Simulation summary

Compound & Space group & System & expt. & Theory & Remark & Result \\
\hline
B1 germanium carbide & - & - & - & DFT (PBEsol) & doubtful & N(E) within ~0.2 eV of E$_F$ 0.416 states/eV per atom \\
PbHfS3 & Pnma & -1% uniaxial strain along [010] & - & GLLB-SC & - & calculated E$_g$ 2.6 eV \\
Au3In & Fm-3m & - & Au3In (Pmmn): volume 17.98 Å³/atom (diffraction) & TPSS & - & cell volume per atom 18 Å³ per atom \\
trigonal ReMo2HfS8 & P3m1, trigonal & - & - & PBE+D3(BJ) & - & N(E) within ~0.4 eV of E$_F$ 0.267 states/eV per atom; spin polarization near the Fermi level 13.14 %; maximum local spin moment 0.375 μ_B \\
ordered Pt$_2$Ge$_{0.5}$Si$_{0.5}$ & C2/m & - & - & r2SCAN meta-GGA & - & calculated E$_g$ 0.0 eV \\
InGa$_3$Se$_3$S & P3m1 & - & - & SevenNet-l3i5+D3(BJ) (machine-learned potential) & - & elastic stiffness constant C$_{44}$ 7.24 GPa \\
TaNb & P4/nmm & - & - & DFT (PBEsol) & - & heat of formation 0.0 eV atom⁻¹ \\
B$_4$N$_3$As & Cm & using the B$_4$N$_3$P cell parameters & - & r2SCAN meta-GGA & - & mean distance to the closest neighbouring atom 1.611 angstrom; average As-site bond length (4 nearest neighbors) 1.883 angstrom \\
LiI & P63mc & - & - & PBE+D3 & - & electron effective mass 0.34 m_e \\
ε-titanium(II) hydride & - & (001)-plane biaxial strain: -0.8% & - & vdW-DF2 & - & lowest zone-center optical phonon frequency (negative if imaginary) 998.7 1/cm \\
copper manganese antimonide (Cu$_3$Mn$_2$Sb$_4$) & P6$_3$/mmc & - & - & DFT (PBE) & - & net spin moment 0.6 μB/atom \\
intermetallic Mn$_6$IrPt & P-6m2 & (0001)-plane biaxial strain: +1.5% & - & vdW-DF-C09 & - & density of states at the Fermi energy 0.789 states/eV per atom \\
ordered In$_{0.25}$Al$_{0.75}$N & P3m1 & (0001)-plane biaxial strain: -1.5% & - & DFT (PBEsol) & - & unit cell dimension a 3.159 angstrom; cell length c 10.55 angstrom; volumetric mass density 4.585 g/cm³; mean distance to the closest neighbouring atom 1.908 angstrom; shortest bond length from In to its first coordination sphere 2.060 angstrom; largest In–ligand distance in the first coordination shell 2.176 angstrom \\
InGa2Sb3 & R3 & - & - & MACE-MPA-0 (machine-learned potential) & - & elastic stiffness constant C$_{44}$ 21.13 GPa; Hill-averaged Poisson ratio 0.282; Vickers hardness predicted by an empirical model 3.535 GPa; speed of sound (longitudinal, polycrystalline) 3.780 km/s; S-wave velocity of the polycrystalline material 2.083 km/s; Debye temperature from elastic constants 218.2 K \\
Ta2NbWSe8 & P-1 & - & - & DFT (PBE) & - & N(E) within ~0.4 eV of E$_F$ 0.622 states/eV per atom \\
intermetallic TiNbCu$_2$ & Pmm2 & pressurized to 2 GPa & - & DFT (PBE) & - & unit cell dimension a 2.720 angstrom; lattice parameter b 4.639 angstrom; cell length c 4.662 angstrom; volumetric mass density 7.562 g/cm³; mean distance to the closest neighbouring atom 2.686 angstrom; shortest bond length from Nb to its first coordination sphere 2.690 angstrom \\